## In2AsP (P-4m2)
GFN1-xTB (tight binding) results
G_Hill: 18.42 GPa
aggregate Young's modulus Y (VRH): 50.16 GPa
InAs–InP mixing energy (F-43m endmembers as reference): -25.58 meV per atom
νH: 0.361
speed of sound (longitudinal, polycrystalline): 4.076 km s⁻¹
S-wave velocity of the polycrystalline material: 1.899 km s⁻¹

## LiGaSSe (No. 156)
PBE results
G_Hill: 23.45 GPa
aggregate Young's modulus Y (VRH): 61.21 GPa
elastic stiffness coefficient c11: 112.2 GPa
elastic stiffness coefficient c12: 51.00 GPa
elastic stiffness coefficient c13: 18.48 GPa
elastic stiffness coefficient c33: 84.68 GPa

## SbI3F8 (No. 2)
SevenNet-0+D3(BJ) (machine-learned potential) results
G_Hill: 3.11 GPa
aggregate Young's modulus Y (VRH): 8.31 GPa
maximum zone-centre vibrational frequency of the computational cell: 608.7 cm⁻¹
νH: 0.336

## Zn3Ti2Ge3 (No. 12)
PET-OMat-S (machine-learned potential) results
G_Hill: 43.33 GPa
aggregate Young's modulus Y (VRH): 112.3 GPa
νH: 0.296

## 3C-silicon carbide
PBE results
G_Hill: 187.0 GPa
aggregate Young's modulus Y (VRH): 433.7 GPa
elastic stiffness coefficient c11: 383.6 GPa
elastic stiffness coefficient c12: 126.8 GPa
elastic stiffness coefficient c44: 240.5 GPa
νH: 0.160
observed: shear modulus = 192 GPa (zinc blende (3C, beta), quoted earlier experiment), Young's modulus = 440 GPa (polycrystal, CVD, over 99.99% dense), C11 = 390 GPa (cubic), C12 = 142 GPa (β, single crystal, 298 K), C44 = 256 GPa (cubic), Poisson's ratio = 0.19 (β)

## Cu2InGaSe4 (No. 121)
LDA results
remark: doubtful
G_Hill: 27.13 GPa
aggregate Young's modulus Y (VRH): 72.37 GPa
νH: 0.334
speed of sound (longitudinal, polycrystalline): 4.316 km s⁻¹
S-wave velocity of the polycrystalline material: 2.157 km s⁻¹
θD^el: 255.8 K

## zinc aluminum selenide (No. 82)
PET-OMat-S+D3(BJ) (machine-learned potential) results
G_Hill: 28.25 GPa
aggregate Young's modulus Y (VRH): 69.87 GPa
elastic stiffness coefficient c11: 64.99 GPa
elastic stiffness coefficient c12: 30.73 GPa
elastic stiffness coefficient c13: 34.13 GPa
elastic stiffness coefficient c33: 70.72 GPa

## WMoPt2 (Pmm2)
MACE-MPA-0 (machine-learned potential) results
G_Hill: 135.9 GPa
aggregate Young's modulus Y (VRH): 355.8 GPa
νH: 0.309